Relaxed structures from a DFT study of Au on Al's site in Y3Al5O12 (Ia-3d)

They can include metastable forms and reference structures, such as a clean host or a free molecule. Learned potentials proposed many of the starting structures, and made any amorphous part.

A periodic cell (Al19AuO48Y12), relaxed in HSE06 with forces of up to 0.30 eV/Å left:
80
Lattice="6.0052 6.0052 -6.0052 6.0052 6.0052 6.0052 6.0052 -6.0052 -6.0052" pbc="T T T"
O 11.638 0.589 -10.22
Al 10.495 0.002 -9.012
O 13.145 2.462 -8.64
O 9.383 1.223 -8.409
Al 11.949 2.999 -7.511
O 8.411 3.369 -7.229
O 7.85 -0.373 -6.579
O 6.584 -4.207 -6.357
O 11.409 1.771 -6.369
O 12.681 4.174 -6.448
Al 12.107 5.893 -6.067
Al 9.052 -1.5 -5.993
Al 6.041 0.054 -6.003
Y 9.014 1.505 -6.006
Al 9.02 4.504 -6.031
Y 15.03 4.521 -5.978
O 6.681 1.826 -5.545
O 13.824 6.422 -5.492
O 10.24 -0.36 -5.374
O 7.78 5.611 -5.437
O 8.342 -2.566 -4.809
O 14.424 2.62 -4.783
O 9.635 3.369 -4.828
Y 5.998 -2.979 -4.495
Y 12.106 2.903 -4.503
Al 6.01 3.036 -4.488
O 11.972 5.119 -4.306
O 6.358 -0.558 -4.188
O 12.394 0.552 -4.228
Au 10.465 6.201 -3.742
O 8.666 1.252 -3.59
O 15.377 4.784 -3.589
O 8.998 7.399 -3.646
O 4.805 2.415 -3.353
O 13.246 8.44 -3.364
O 7.214 3.644 -3.341
Al 9.068 3.044 -3.057
Al 8.917 -2.894 -2.97
Y 4.495 0.011 -3.006
Y 10.518 0.004 -2.99
Al 7.504 0.066 -3.005
Al 3.025 3.002 -2.987
Y 7.47 5.998 -2.975
Y 13.486 6.016 -2.897
O 10.838 2.411 -2.657
O 4.755 -2.372 -2.641
O 13.292 3.56 -2.562
O 9.439 4.888 -2.562
O 8.624 -1.145 -2.392
O 2.637 1.201 -2.391
O 6.369 0.678 -1.759
O 5.613 5.391 -1.78
O 11.843 6.757 -1.684
Y 6.05 3.017 -1.536
Al 12.013 3.031 -1.494
Y 12.007 8.947 -1.473
O 8.478 2.725 -1.251
O 3.696 3.322 -1.153
O 9.551 8.674 -1.217
O 4.247 -0.376 -0.628
O 10.238 0.379 -0.62
O 7.791 6.326 -0.596
O 11.413 4.249 -0.364
Y 2.862 1.515 -0.036
Al 9.042 1.54 -0.043
Y 9.092 4.541 -0.006
Al 5.989 5.971 0.004
Al 9 7.508 -0.025
Al 12 11.999 -0.006
O 6.532 4.103 0.353
O 11.386 10.218 0.369
O 10.235 6.413 0.599
O 5.268 1.511 0.794
O 9.628 2.657 1.19
Al 5.974 2.983 1.583
O 8.653 4.806 2.358
O 4.749 3.612 2.669
Al 8.999 3.01 2.991
Al 7.515 5.985 3.002
O 6.376 5.415 4.212

A periodic cell (Al19AuO48Y12, charge -1, net moment 1 μB), relaxed in HSE06 with forces of up to 0.11 eV/Å left:
80
Lattice="6.0052 6.0052 -6.0052 6.0052 6.0052 6.0052 6.0052 -6.0052 -6.0052" pbc="T T T"
O 11.638 0.587 -10.223
Al 10.502 0.004 -9.008
O 13.144 2.475 -8.64
O 9.386 1.232 -8.417
Al 11.953 3.017 -7.511
O 8.418 3.372 -7.215
O 7.85 -0.359 -6.584
O 12.681 4.195 -6.458
O 6.601 -4.211 -6.355
O 11.392 1.798 -6.364
Al 9.047 -1.486 -6
Al 6.039 0.041 -6.004
Y 9.006 1.513 -5.999
Al 9.025 4.508 -6
Y 15.021 4.516 -5.981
Al 6.008 5.993 -6.007
O 6.666 1.816 -5.547
O 13.851 6.395 -5.461
O 10.245 -0.352 -5.381
O 7.783 5.617 -5.433
O 8.351 -2.549 -4.808
O 14.426 2.632 -4.784
O 9.617 3.37 -4.787
Y 6.004 -2.986 -4.503
Y 12.081 2.949 -4.499
Al 5.989 3.019 -4.484
O 12.013 5.146 -4.333
O 6.36 -0.581 -4.209
O 12.393 0.585 -4.214
O 9.01 7.404 -3.675
O 8.664 1.224 -3.605
O 15.383 4.786 -3.586
Au 10.47 6.107 -3.555
O 13.246 8.444 -3.389
O 4.785 2.399 -3.349
O 7.184 3.602 -3.345
Al 8.929 -2.913 -2.988
Y 4.494 0.007 -3.012
Al 7.51 0.029 -3.022
Y 10.526 0.005 -2.994
Al 3.013 3.003 -2.979
Al 9.006 3.005 -3.006
Y 7.493 5.986 -2.974
Y 13.49 6.02 -2.928
O 4.755 -2.367 -2.644
O 10.817 2.399 -2.637
O 13.271 3.56 -2.576
O 8.648 -1.161 -2.401
O 2.642 1.202 -2.384
O 9.253 4.732 -2.338
O 6.374 0.623 -1.806
O 5.618 5.408 -1.776
O 11.858 6.765 -1.678
Y 6.016 2.983 -1.487
Al 12.013 3.015 -1.491
Y 12.008 8.953 -1.492
O 8.402 2.618 -1.217
O 3.649 3.353 -1.178
O 9.572 8.669 -1.225
O 4.249 -0.377 -0.603
O 10.249 0.368 -0.614
O 7.782 6.387 -0.595
O 11.424 4.244 -0.372
Al 6.094 -0.048 -0.058
Y 2.949 1.512 0.009
Al 9.05 1.515 -0.015
Y 9.045 4.526 -0.048
Al 6.004 6.001 0.003
Al 9.01 7.517 -0.02
O 5.41 1.732 0.428
O 6.596 4.2 0.353
O 11.387 10.209 0.366
O 10.229 6.399 0.593
O 9.638 2.661 1.189
Al 6.004 3.005 1.514
O 8.646 4.808 2.382
O 4.772 3.599 2.631
Al 9.001 3.02 2.989
Al 7.515 5.998 3.009
O 6.375 5.411 4.21

A periodic cell (Al19AuO48Y12, charge -2), relaxed in HSE06:
80
Lattice="6.0052 6.0052 -6.0052 6.0052 6.0052 6.0052 6.0052 -6.0052 -6.0052" pbc="T T T"
O 11.647 0.58 -10.224
Al 10.509 0.007 -9.008
O 13.143 2.488 -8.635
O 9.383 1.23 -8.421
Al 11.951 3.021 -7.511
O 8.424 3.371 -7.204
O 7.858 -0.354 -6.586
O 12.693 4.195 -6.473
O 6.608 -4.213 -6.353
O 11.38 1.811 -6.36
Al 9.05 -1.48 -6.008
Al 6.042 0.032 -5.999
Al 12.014 0.009 -5.999
Y 9 1.522 -5.99
Al 9.042 4.512 -5.984
Y 15.015 4.511 -5.981
Al 6.02 5.991 -6.005
O 6.666 1.809 -5.542
O 10.249 -0.345 -5.385
O 7.787 5.615 -5.447
O 13.865 6.379 -5.443
O 8.345 -2.515 -4.81
O 14.427 2.639 -4.782
O 9.614 3.37 -4.767
Y 6.014 -2.999 -4.5
Al 5.976 3.009 -4.495
Y 12.054 2.982 -4.5
O 12.025 5.156 -4.372
O 6.363 -0.586 -4.212
O 12.389 0.599 -4.204
O 8.978 7.435 -3.713
O 8.667 1.216 -3.609
O 15.388 4.784 -3.58
Au 10.496 6.169 -3.578
O 4.776 2.395 -3.354
O 7.174 3.586 -3.378
O 13.245 8.446 -3.396
Al 8.925 -2.912 -3.001
Y 4.497 0.003 -3.008
Al 7.513 0.021 -3.026
Y 10.528 0.011 -2.993
Al 3.009 3.002 -2.974
Al 8.981 3.005 -2.966
Y 7.55 5.969 -2.961
Y 13.464 6.02 -2.946
O 4.754 -2.374 -2.65
O 10.808 2.4 -2.62
O 13.26 3.562 -2.582
O 8.66 -1.162 -2.4
O 2.641 1.206 -2.389
O 9.122 4.658 -2.208
O 6.375 0.602 -1.823
O 5.627 5.418 -1.774
O 11.878 6.765 -1.651
Y 6.028 3.008 -1.503
Al 12.015 3.012 -1.485
Y 11.999 8.937 -1.504
O 8.356 2.534 -1.201
O 3.641 3.358 -1.183
O 9.577 8.665 -1.229
O 4.256 -0.388 -0.639
O 10.257 0.359 -0.608
O 7.769 6.417 -0.574
O 11.436 4.238 -0.363
Al 6.093 -0.035 -0.06
Y 9.022 4.51 -0.059
Al 9.054 1.497 0.001
Al 9.013 7.519 -0.014
Y 3.005 1.502 0.053
O 5.467 1.791 0.313
O 6.604 4.224 0.361
O 11.383 10.199 0.354
O 10.225 6.394 0.598
O 9.642 2.654 1.192
Al 6.005 2.995 1.492
O 8.641 4.806 2.407
O 4.774 3.6 2.614
Al 9.003 3.019 2.994
Al 7.514 6.003 3.015
O 6.37 5.409 4.209

A periodic cell (Al19AuO48Y12, charge +4, net moment 2 μB), relaxed in HSE06 with forces of up to 0.13 eV/Å left:
80
Lattice="6.0052 6.0052 -6.0052 6.0052 6.0052 6.0052 6.0052 -6.0052 -6.0052" pbc="T T T"
Al 11.997 0.018 -11.983
O 11.665 0.63 -10.195
Al 10.503 0.016 -9.019
Al 9.025 3.019 -8.963
O 13.295 2.393 -8.649
O 9.366 1.216 -8.402
Al 12.029 3.016 -7.506
O 8.413 3.387 -7.207
O 7.837 -0.394 -6.485
O 6.585 -4.138 -6.371
O 11.42 1.771 -6.41
O 12.538 4.264 -6.33
Al 11.994 0.001 -6.008
Y 9.049 1.504 -6.037
Al 9.018 4.542 -6.016
Y 15.011 4.509 -5.987
Al 9.055 -1.521 -5.935
Al 6.161 0.132 -5.856
O 6.668 1.852 -5.568
O 10.264 -0.375 -5.375
O 13.73 6.377 -5.392
O 7.851 5.721 -5.329
O 14.388 2.653 -4.833
O 9.649 3.433 -4.783
O 8.513 -2.757 -4.734
Y 6.038 -3.029 -4.466
Y 12.049 2.851 -4.545
Al 5.942 3.035 -4.511
O 11.421 5.686 -4.368
O 6.373 -0.659 -4.211
O 12.394 0.6 -4.22
O 10.369 6.244 -3.85
O 8.655 1.178 -3.703
O 15.371 4.834 -3.649
O 4.726 2.421 -3.395
O 7.158 3.592 -3.39
O 13.238 8.434 -3.407
Al 8.928 2.879 -3.156
Al 7.504 0.038 -3.051
Al 14.983 3.058 -3.055
Y 4.488 0.048 -3.049
Y 10.527 0.023 -2.99
Y 7.431 5.915 -2.967
Y 13.584 6.074 -3.008
Al 8.975 -2.772 -2.919
O 4.82 -2.42 -2.652
O 10.77 2.364 -2.673
O 13.148 3.699 -2.721
O 2.586 1.283 -2.43
O 8.619 -1.118 -2.344
O 8.984 4.384 -2.116
Au 10.579 5.453 -2.025
O 6.387 0.708 -1.88
O 5.632 5.4 -1.811
O 11.951 6.735 -1.65
Al 12.006 2.974 -1.577
Y 5.875 3.081 -1.538
Y 12.074 9.082 -1.496
O 8.275 2.431 -1.251
O 3.555 3.43 -1.255
O 9.604 8.614 -1.277
O 4.193 -0.319 -0.71
O 10.222 0.373 -0.557
O 7.789 6.378 -0.62
O 11.283 4.329 -0.548
Al 6 0.098 -0.219
Y 2.95 1.524 -0.202
Al 9.007 7.516 -0.025
Al 9.033 1.457 0.1
O 5.346 1.832 0.294
Y 8.811 4.537 0.257
O 6.59 4.217 0.365
O 11.389 10.25 0.353
O 10.227 6.383 0.609
O 9.629 2.666 1.207
Al 5.969 2.99 1.49
O 8.64 4.82 2.468
O 4.771 3.577 2.661
Al 7.492 6.032 3.033
O 6.378 5.451 4.253

A periodic cell (Al19AuO48Y12, charge +4), relaxed in DD-RSH-CAM:
80
Lattice="6.0052 6.0052 -6.0052 6.0052 6.0052 6.0052 6.0052 -6.0052 -6.0052" pbc="T T T"
Al 11.993 0.011 -11.981
O 11.666 0.615 -10.192
Al 10.506 0.017 -9.016
Al 9.02 3.024 -8.965
O 13.288 2.422 -8.652
O 9.367 1.217 -8.42
Al 12.02 3.018 -7.509
O 8.424 3.387 -7.209
O 7.848 -0.386 -6.459
O 6.568 -4.131 -6.371
O 11.43 1.772 -6.41
O 12.52 4.26 -6.336
Al 11.992 0.001 -6.008
Y 9.055 1.506 -6.036
Al 9.018 4.547 -6.022
Y 15.015 4.503 -5.984
Al 9.059 -1.519 -5.934
Al 6.173 0.143 -5.858
O 6.658 1.855 -5.565
O 10.267 -0.374 -5.384
O 13.733 6.355 -5.385
O 7.845 5.717 -5.349
O 14.4 2.653 -4.832
O 9.634 3.431 -4.799
O 8.519 -2.746 -4.736
Y 12.064 2.839 -4.552
Y 6.038 -3.032 -4.462
Al 5.947 3.032 -4.506
O 11.434 5.709 -4.361
O 6.368 -0.633 -4.213
O 12.395 0.59 -4.219
O 10.39 6.228 -3.856
O 8.655 1.193 -3.687
O 15.375 4.832 -3.628
O 4.725 2.433 -3.392
O 7.154 3.575 -3.376
O 13.235 8.448 -3.403
Al 8.938 2.9 -3.171
Al 7.504 0.046 -3.055
Al 14.983 3.056 -3.054
Y 10.529 0.033 -2.987
Y 4.486 0.054 -3.047
Y 7.427 5.885 -2.963
Y 13.591 6.073 -3.003
Al 8.97 -2.758 -2.922
O 4.814 -2.434 -2.66
O 10.774 2.374 -2.679
O 13.148 3.682 -2.719
O 8.625 -1.107 -2.367
O 2.586 1.28 -2.437
O 9.005 4.39 -2.129
Au 10.595 5.446 -2.031
O 6.389 0.689 -1.878
O 5.629 5.405 -1.809
Al 12 2.977 -1.578
O 11.969 6.712 -1.642
Y 5.852 3.084 -1.534
Y 12.072 9.073 -1.496
O 9.581 8.625 -1.276
O 8.261 2.359 -1.244
O 3.543 3.426 -1.249
O 4.191 -0.309 -0.696
O 11.285 4.338 -0.568
O 7.786 6.382 -0.607
O 10.219 0.364 -0.53
Al 5.999 0.095 -0.22
Y 2.935 1.528 -0.207
Al 9.003 7.522 -0.029
Al 9.03 1.429 0.131
O 5.367 1.836 0.292
Y 8.813 4.559 0.258
O 6.588 4.216 0.361
O 11.405 10.243 0.356
O 10.218 6.389 0.595
O 9.602 2.675 1.191
Al 5.971 2.993 1.491
O 8.64 4.827 2.471
O 4.771 3.564 2.66
Al 7.491 6.032 3.034
O 6.373 5.463 4.249

A periodic cell (Al19AuO48Y12, charge +3, net moment 1 μB), relaxed in DD-RSH-CAM with forces of up to 0.32 eV/Å left:
80
Lattice="6.0052 6.0052 -6.0052 6.0052 6.0052 6.0052 6.0052 -6.0052 -6.0052" pbc="T T T"
O 11.647 0.599 -10.22
Al 10.511 0.003 -9.02
O 13.161 2.518 -8.686
O 9.371 1.197 -8.416
Al 11.962 2.999 -7.522
O 8.416 3.402 -7.197
O 7.759 -0.372 -6.611
O 6.57 -4.214 -6.387
O 11.424 1.76 -6.395
O 12.653 4.177 -6.427
Al 12.074 5.876 -6.059
Al 9.021 -1.507 -6.043
Y 9.029 1.499 -6.034
Al 9.03 4.509 -5.98
Y 14.99 4.552 -5.981
Al 6.039 -0.064 -5.849
O 6.547 1.758 -5.732
O 13.803 6.399 -5.46
O 10.195 -0.363 -5.431
O 7.895 5.699 -5.309
O 8.432 -2.671 -4.85
O 14.456 2.625 -4.83
O 9.634 3.351 -4.813
Y 5.946 -3.042 -4.5
Y 12.08 2.874 -4.52
Al 6.006 2.984 -4.547
O 11.877 5.136 -4.309
O 12.363 0.531 -4.227
O 6.382 -0.577 -4.133
O 8.636 1.225 -3.597
O 15.394 4.793 -3.629
Au 10.513 6.22 -3.533
O 4.816 2.401 -3.398
O 7.232 3.601 -3.407
O 13.241 8.456 -3.335
Al 8.899 -2.794 -3.077
Al 9.056 2.978 -3.072
Y 4.494 -0.035 -2.98
Y 10.512 0.037 -2.982
Al 3.045 3 -3.044
Y 13.587 5.953 -2.993
O 9.181 7.422 -2.969
Al 7.497 0.067 -2.944
Y 7.449 6.015 -2.949
O 10.829 2.415 -2.663
O 4.743 -2.396 -2.634
O 13.287 3.557 -2.615
O 2.644 1.199 -2.453
O 9.47 4.899 -2.518
O 8.628 -1.149 -2.366
O 11.609 6.666 -2.012
O 5.634 5.391 -1.808
O 6.35 0.673 -1.716
Y 6.054 3.049 -1.598
Al 12.013 3.037 -1.518
Y 12.124 9.149 -1.5
O 8.475 2.714 -1.263
O 3.667 3.348 -1.227
O 9.623 8.558 -1.188
O 4.236 -0.344 -0.559
O 10.212 0.372 -0.598
O 7.774 6.281 -0.547
O 11.438 4.233 -0.349
Y 2.826 1.522 -0.226
Al 11.966 0.025 0.014
Al 9.014 1.535 -0.041
Y 9.05 4.486 0.039
Al 5.962 5.953 0
Al 8.982 7.409 0.046
O 6.479 4.063 0.341
O 11.423 10.232 0.353
O 10.247 6.334 0.596
O 5.198 1.484 1.001
O 9.601 2.628 1.201
Al 5.957 3.001 1.611
O 8.639 4.793 2.377
O 4.761 3.664 2.719
Al 9 3.005 2.996
Al 7.506 5.984 2.977
O 6.413 5.448 4.248

A periodic cell (Al19AuO48Y12, charge +1, net moment 1 μB), relaxed in DD-RSH-CAM:
80
Lattice="6.0052 6.0052 -6.0052 6.0052 6.0052 6.0052 6.0052 -6.0052 -6.0052" pbc="T T T"
O 11.651 0.592 -10.216
Al 10.519 0.004 -9.011
O 13.154 2.477 -8.641
O 9.386 1.207 -8.422
Al 11.958 3.001 -7.512
O 8.413 3.376 -7.228
O 7.809 -0.344 -6.59
O 6.569 -4.199 -6.365
O 11.422 1.776 -6.373
O 12.667 4.179 -6.445
Al 12.116 5.889 -6.064
Al 9.029 -1.484 -6.011
Y 9.025 1.515 -6.017
Al 9.014 4.508 -6.031
Y 15.035 4.51 -6
Al 6.028 -0.004 -5.888
O 6.623 1.812 -5.628
O 7.784 5.628 -5.458
O 13.835 6.409 -5.488
O 10.222 -0.35 -5.409
O 8.344 -2.553 -4.823
O 14.439 2.624 -4.787
O 9.611 3.368 -4.834
Y 5.991 -3.003 -4.484
Y 12.111 2.905 -4.512
Al 6.009 3.017 -4.506
O 11.969 5.132 -4.296
O 12.383 0.541 -4.229
O 6.358 -0.546 -4.149
Au 10.462 6.198 -3.764
O 9.005 7.4 -3.668
O 8.655 1.247 -3.585
O 15.393 4.788 -3.581
O 4.813 2.417 -3.362
O 7.217 3.621 -3.363
O 13.23 8.425 -3.325
Al 9.068 3.038 -3.066
Al 8.919 -2.898 -2.981
Y 4.492 -0.005 -2.961
Y 10.508 0.02 -3.003
Al 7.512 0.063 -2.974
Al 3.033 2.993 -2.996
Y 7.479 6.002 -2.971
Y 13.565 5.959 -2.975
O 10.841 2.434 -2.668
O 4.753 -2.393 -2.637
O 13.295 3.558 -2.571
O 9.451 4.916 -2.592
O 8.636 -1.151 -2.396
O 2.635 1.197 -2.409
O 5.631 5.398 -1.784
O 6.374 0.67 -1.741
Y 6.052 3.033 -1.553
O 11.824 6.727 -1.642
Al 12.011 3.04 -1.499
Y 12.032 9.108 -1.476
O 8.498 2.735 -1.252
O 3.672 3.336 -1.165
O 9.566 8.656 -1.22
O 4.243 -0.37 -0.598
O 10.238 0.377 -0.61
O 7.796 6.32 -0.573
O 11.427 4.249 -0.348
Y 2.839 1.537 -0.058
Al 11.997 0.008 0.003
Al 9.043 1.537 -0.048
Y 9.059 4.526 0.038
Al 5.982 5.975 0.001
Al 9.007 7.503 -0.019
O 6.513 4.083 0.357
O 11.406 10.232 0.377
O 10.23 6.389 0.595
O 5.286 1.488 0.84
O 9.603 2.646 1.199
Al 5.98 2.969 1.592
O 8.644 4.798 2.384
O 4.762 3.605 2.674
Al 8.998 3 2.998
Al 7.509 5.989 2.992
O 6.37 5.425 4.207

A periodic cell (Al19AuO48Y12), relaxed in DD-RSH-CAM:
80
Lattice="6.0052 6.0052 -6.0052 6.0052 6.0052 6.0052 6.0052 -6.0052 -6.0052" pbc="T T T"
O 11.641 0.571 -10.219
Al 10.495 0.002 -9.012
O 13.145 2.475 -8.645
O 9.378 1.217 -8.423
Al 11.952 2.999 -7.516
O 8.424 3.365 -7.231
O 7.859 -0.372 -6.56
O 12.664 4.175 -6.452
O 6.573 -4.2 -6.355
O 11.424 1.777 -6.37
Al 12.112 5.887 -6.069
Al 9.057 -1.498 -5.989
Al 6.05 0.062 -5.994
Y 9.015 1.509 -6.005
Al 9.016 4.501 -6.036
Y 15.031 4.518 -5.982
O 6.674 1.833 -5.534
O 7.781 5.615 -5.458
O 13.827 6.417 -5.521
O 10.24 -0.354 -5.384
O 8.356 -2.568 -4.814
O 14.432 2.623 -4.785
O 9.61 3.365 -4.831
Y 6 -2.977 -4.494
Y 12.11 2.913 -4.506
Al 6.009 3.041 -4.487
O 11.969 5.133 -4.308
O 6.357 -0.545 -4.181
O 12.393 0.544 -4.228
Au 10.46 6.197 -3.75
O 8.994 7.393 -3.654
O 8.668 1.248 -3.571
O 15.377 4.785 -3.575
O 4.805 2.433 -3.352
O 13.244 8.455 -3.361
O 7.208 3.637 -3.338
Al 9.068 3.043 -3.06
Al 8.916 -2.902 -2.975
Y 4.498 0.011 -2.998
Y 10.519 0.001 -2.99
Al 7.506 0.064 -3
Al 3.025 3.005 -2.989
Y 7.47 5.997 -2.973
Y 13.486 6.006 -2.887
O 10.843 2.432 -2.663
O 4.756 -2.389 -2.647
O 13.29 3.547 -2.565
O 9.429 4.893 -2.589
O 8.628 -1.149 -2.409
O 2.64 1.201 -2.407
O 6.365 0.67 -1.761
O 5.614 5.406 -1.78
O 11.874 6.758 -1.663
Y 6.048 3.027 -1.542
Al 12.013 3.033 -1.495
Y 12.014 8.942 -1.469
O 8.495 2.732 -1.249
O 3.684 3.324 -1.151
O 9.532 8.67 -1.215
O 4.241 -0.376 -0.615
O 10.238 0.377 -0.61
O 7.795 6.317 -0.577
O 11.425 4.248 -0.36
Y 2.849 1.519 -0.047
Al 9.043 1.54 -0.048
Y 9.098 4.536 0.004
Al 5.986 5.974 0.006
Al 8.999 7.507 -0.022
Al 11.999 11.998 -0.009
O 6.501 4.091 0.353
O 11.396 10.215 0.364
O 10.233 6.411 0.588
O 5.275 1.495 0.823
O 9.616 2.655 1.187
Al 5.971 2.975 1.589
O 8.657 4.81 2.372
O 4.751 3.593 2.676
Al 8.998 3.008 2.992
Al 7.514 5.987 2.998
O 6.375 5.438 4.207

A periodic cell (Al19AuO48Y12, charge -1, net moment 1 μB), relaxed in DD-RSH-CAM with forces of up to 0.29 eV/Å left:
80
Lattice="6.0052 6.0052 -6.0052 6.0052 6.0052 6.0052 6.0052 -6.0052 -6.0052" pbc="T T T"
O 11.638 0.569 -10.22
Al 10.499 0.005 -9.008
O 13.138 2.494 -8.643
O 9.377 1.226 -8.433
Al 11.95 3.019 -7.513
O 8.43 3.37 -7.215
O 7.861 -0.355 -6.566
O 12.664 4.194 -6.459
O 6.588 -4.205 -6.35
O 11.405 1.804 -6.361
Al 9.051 -1.487 -5.998
Al 6.047 0.047 -5.999
Y 9.01 1.521 -5.994
Al 9.021 4.506 -6.005
Y 15.018 4.515 -5.983
O 6.659 1.821 -5.541
O 7.781 5.618 -5.451
O 13.857 6.39 -5.487
O 10.244 -0.348 -5.391
O 8.365 -2.549 -4.811
O 14.44 2.63 -4.786
O 9.593 3.372 -4.788
Y 6.003 -2.981 -4.5
Al 5.989 3.02 -4.482
Y 12.088 2.96 -4.507
O 12.027 5.158 -4.338
O 6.362 -0.569 -4.206
O 12.39 0.574 -4.212
O 8.99 7.404 -3.672
O 8.665 1.219 -3.59
O 15.383 4.786 -3.569
Au 10.457 6.095 -3.552
O 13.245 8.458 -3.386
O 4.786 2.409 -3.348
O 7.178 3.591 -3.34
Al 8.924 -2.915 -2.991
Y 4.504 0.002 -3.01
Al 7.51 0.028 -3.018
Y 10.523 0.005 -2.994
Al 3.016 3.002 -2.979
Al 9.002 2.999 -3.006
Y 7.482 5.989 -2.973
Y 13.492 6.009 -2.928
O 4.753 -2.38 -2.648
O 10.824 2.418 -2.644
O 13.272 3.54 -2.581
O 8.651 -1.161 -2.415
O 2.648 1.197 -2.4
O 9.236 4.726 -2.351
O 6.371 0.614 -1.809
O 5.617 5.43 -1.778
O 11.89 6.762 -1.664
Y 6.017 2.981 -1.485
Al 12.016 3.015 -1.493
Y 12.01 8.949 -1.49
O 8.419 2.622 -1.215
O 3.641 3.351 -1.175
O 9.555 8.668 -1.223
O 4.241 -0.372 -0.583
O 10.249 0.366 -0.603
O 7.784 6.378 -0.578
O 11.439 4.243 -0.373
Al 6.099 -0.051 -0.062
Y 2.942 1.517 0.012
Al 9.051 1.516 -0.018
Y 9.047 4.52 -0.049
Al 6.002 6.001 0.004
Al 9.008 7.515 -0.021
Al 12.011 11.999 -0.003
O 5.43 1.732 0.429
O 6.577 4.196 0.352
O 11.398 10.206 0.363
O 10.225 6.395 0.577
O 9.627 2.663 1.185
Al 6.005 3.003 1.515
O 8.65 4.814 2.4
O 4.775 3.58 2.635
Al 9 3.02 2.989
Al 7.513 6 3.007
O 6.371 5.43 4.207

A periodic cell (Al19AuO48Y12, charge -2), relaxed in DD-RSH-CAM with forces of up to 0.18 eV/Å left:
80
Lattice="6.0052 6.0052 -6.0052 6.0052 6.0052 6.0052 6.0052 -6.0052 -6.0052" pbc="T T T"
O 11.647 0.564 -10.225
Al 10.51 0.005 -9.009
O 13.137 2.509 -8.642
O 9.386 1.229 -8.438
Al 11.953 3.023 -7.514
O 8.44 3.364 -7.205
O 7.87 -0.351 -6.565
O 12.68 4.193 -6.474
O 11.391 1.819 -6.36
O 6.591 -4.209 -6.35
Al 9.054 -1.479 -6.005
Al 6.051 0.039 -5.995
Al 12.013 0.014 -5.998
Y 9.001 1.525 -5.983
Al 9.033 4.511 -5.994
Y 15.018 4.507 -5.99
Al 6.018 5.989 -6.007
O 6.658 1.816 -5.535
O 7.788 5.618 -5.463
O 13.876 6.369 -5.467
O 10.251 -0.342 -5.396
O 8.357 -2.519 -4.817
O 14.437 2.645 -4.787
O 9.589 3.38 -4.766
Y 6.011 -2.991 -4.501
Al 5.971 3.009 -4.49
Y 12.053 2.996 -4.503
O 12.043 5.171 -4.375
O 6.361 -0.571 -4.209
O 12.386 0.592 -4.202
O 8.961 7.431 -3.722
O 8.666 1.212 -3.593
O 15.389 4.783 -3.567
Au 10.496 6.168 -3.564
O 7.16 3.568 -3.368
O 13.247 8.46 -3.396
O 4.774 2.405 -3.349
Al 8.921 -2.922 -3.01
Y 4.493 0.001 -3.004
Al 7.514 0.017 -3.023
Y 10.532 0.014 -2.995
Al 3.009 3 -2.974
Al 8.968 3.003 -2.961
Y 7.538 5.967 -2.96
Y 13.48 6.02 -2.939
O 4.755 -2.384 -2.651
O 10.807 2.42 -2.621
O 13.259 3.549 -2.587
O 8.664 -1.168 -2.423
O 2.643 1.204 -2.404
O 9.088 4.646 -2.209
O 6.374 0.584 -1.821
O 5.626 5.434 -1.775
O 11.917 6.769 -1.637
Y 6.027 3 -1.498
Al 12.017 3.011 -1.487
Y 12.006 8.927 -1.503
O 8.365 2.53 -1.195
O 3.628 3.356 -1.179
O 9.561 8.658 -1.23
O 4.253 -0.383 -0.613
O 10.257 0.355 -0.6
O 7.769 6.414 -0.562
O 11.455 4.24 -0.368
Al 6.103 -0.039 -0.059
Y 9.021 4.51 -0.069
Al 9.057 1.494 -0.001
Al 9.008 7.518 -0.011
Y 2.991 1.507 0.051
O 5.482 1.787 0.33
O 6.589 4.224 0.356
O 11.394 10.194 0.352
O 10.224 6.394 0.581
O 9.632 2.656 1.185
Al 6.013 3.001 1.493
O 8.643 4.808 2.422
O 4.779 3.579 2.616
Al 9.005 3.019 2.991
Al 7.513 6.005 3.012
O 6.369 5.426 4.205

A periodic cell (Al19AuO48Y12, charge +2, net moment 2 μB), relaxed in HSE06 with forces of up to 0.14 eV/Å left:
80
Lattice="6.0052 6.0052 -6.0052 6.0052 6.0052 6.0052 6.0052 -6.0052 -6.0052" pbc="T T T"
O 11.646 0.605 -10.207
Al 10.498 0.003 -9.012
O 13.159 2.489 -8.664
O 9.362 1.2 -8.399
Al 11.951 2.995 -7.52
O 8.39 3.386 -7.215
O 7.803 -0.397 -6.593
O 6.59 -4.205 -6.377
O 11.407 1.751 -6.393
O 12.661 4.176 -6.438
Al 12.089 5.891 -6.081
Al 9.037 -1.525 -6
Y 9.013 1.497 -6.011
Al 9.017 4.506 -6.007
Y 15.014 4.521 -5.984
Al 6.021 -0.03 -5.919
O 6.626 1.788 -5.652
O 13.801 6.402 -5.468
O 10.213 -0.372 -5.387
O 7.829 5.673 -5.358
O 8.425 -2.687 -4.805
O 14.427 2.619 -4.806
O 9.641 3.361 -4.827
Y 5.971 -3.022 -4.495
Y 12.096 2.876 -4.527
Al 6.008 3.002 -4.516
O 11.9 5.113 -4.314
O 6.372 -0.59 -4.166
O 12.376 0.545 -4.235
Au 10.488 6.192 -3.665
O 8.642 1.251 -3.613
O 15.384 4.788 -3.619
O 4.809 2.398 -3.379
O 7.221 3.628 -3.373
O 13.222 8.407 -3.334
O 9.147 7.395 -3.197
Al 9.072 3.019 -3.063
Al 8.906 -2.798 -2.968
Y 4.492 -0.025 -3.008
Y 10.51 0.04 -2.984
Al 7.492 0.083 -2.984
Al 3.034 3 -3.029
Y 7.433 5.952 -2.951
Y 13.553 5.96 -2.964
Al 14.995 9.002 -3.005
O 10.838 2.398 -2.669
O 4.74 -2.389 -2.64
O 13.284 3.576 -2.596
O 9.467 4.878 -2.537
O 8.623 -1.111 -2.362
O 2.635 1.199 -2.432
O 5.613 5.369 -1.791
O 6.349 0.686 -1.746
O 11.787 6.728 -1.674
Y 6.051 3.017 -1.56
Al 12.008 3.035 -1.51
Y 12.057 9.103 -1.483
O 8.471 2.715 -1.257
O 3.686 3.335 -1.198
O 9.57 8.634 -1.231
O 4.224 -0.359 -0.622
O 10.231 0.372 -0.604
O 7.778 6.304 -0.596
O 11.403 4.232 -0.356
Y 2.855 1.503 -0.201
Al 11.994 0.017 0.014
Al 9.024 1.529 -0.04
Y 9.047 4.506 0.032
Al 5.97 5.954 0.003
Al 8.992 7.473 -0.016
O 6.516 4.079 0.351
O 11.408 10.235 0.375
O 10.225 6.372 0.607
O 5.217 1.493 0.875
O 9.606 2.628 1.208
Al 5.961 2.984 1.598
O 8.631 4.785 2.362
O 4.761 3.655 2.699
Al 7.503 5.978 2.983
O 6.394 5.428 4.236
